Computed values

formula; space group; system; method; volume per atom [A^3/atom]; experiment
MgY2Ag; P4/mmm; -; DFT (r2SCAN); 26; -
MgSc3Ru2; P4/mmm; -; AM05; 18; -
MnAu2GeS4; I-4; -; HISS; 22; -
Al3Ni4Pt2Ge3; I4/mmm; -; DFT (r2SCAN); 13; -
Zr2As2TeSe; Imm2; -; hybrid DFT (HSE06); 21; -
GaAl2InP2Sb2; Pm; -; hybrid DFT (HSE06); 26; -
AgIn2AsSe2; I-4m2; -; TPSS; 29; -
AuCs2Cl; P4/mmm; -; hybrid DFT (HSE06); 39; -
YScO2; R-3m; -; DFT (r2SCAN); 16; -
Al2InP2As; I-4m2; -3% (110) biaxial strain; MACE-MPA-0 (machine-learned potential); 23; -
GaIn2BAs4; Pmm2; -; r²SCAN+D4; 23; -
NiAg2In4; R-3m; -; DFT (r2SCAN); 22; -
LiNa2BN2; I4/mmm; -; DFT (r2SCAN); 13; -
MnPdSrSiGe; C2; -; PET-OMat-S (machine-learned potential); 18; -
Al2Cd4PNO4; Cm; -; MACE-MPA-0 (machine-learned potential); 16; -
GaAl3As3Sb; Cm; -; hybrid DFT (HSE06); 24; -
Pd2B; P63/mmc; -; SCAN; 12; Pd2B (Pnnm): volume = 12.47 Å³/atom (diffraction)
PdZrGe; P63mc; -; DFT (r2SCAN); 18; -
CdHgZn2Se4; I-4; -; r²SCAN+D3(BJ); 25; -
Hf3ZrGe4Sb4; I4mm; at 4 GPa; DFT (r2SCAN); 20; -
Rh6Mg2C; Fm-3m; -; SCAN; 13; -
WGeSi; I4mm; -; hybrid DFT (HSE06); 14; -
HgK2Br2Cl2; C2/m; -; DFT (r2SCAN); 32; -
zinc-blende scandium nitride; -; -; TM; 15; ScN (Fm-3m): volume = 10.94 Å³/atom (diffraction)
TiAl3-type Pt3V; -; -; MACE-MPA-0 (machine-learned potential); 15; volume = 14.36 Å³/atom (diffraction)
In2Ag2SeSTe2; C2; -; DFT (PBEsol); 29; -
RhIrBaC2; I-4m2; -; LAK; 17; -
BiLi4RbCsSb; Pmm2; 4 GPa; PBEsol+D3(BJ); 24; -
CdAg2SiS4; I-42m; -; DFT (PBEsol); 22; -
Bi2Mg2Sr; Fmmm; -; PET-OMAD-S (machine-learned potential); 30; -
MgScB4; Pmma; 2 + 2 superlattice; DFT-LDA; 9; -
germanium diphosphide (GeP2); Pa-3; 4 GPa; hybrid DFT (HSE06); 17; -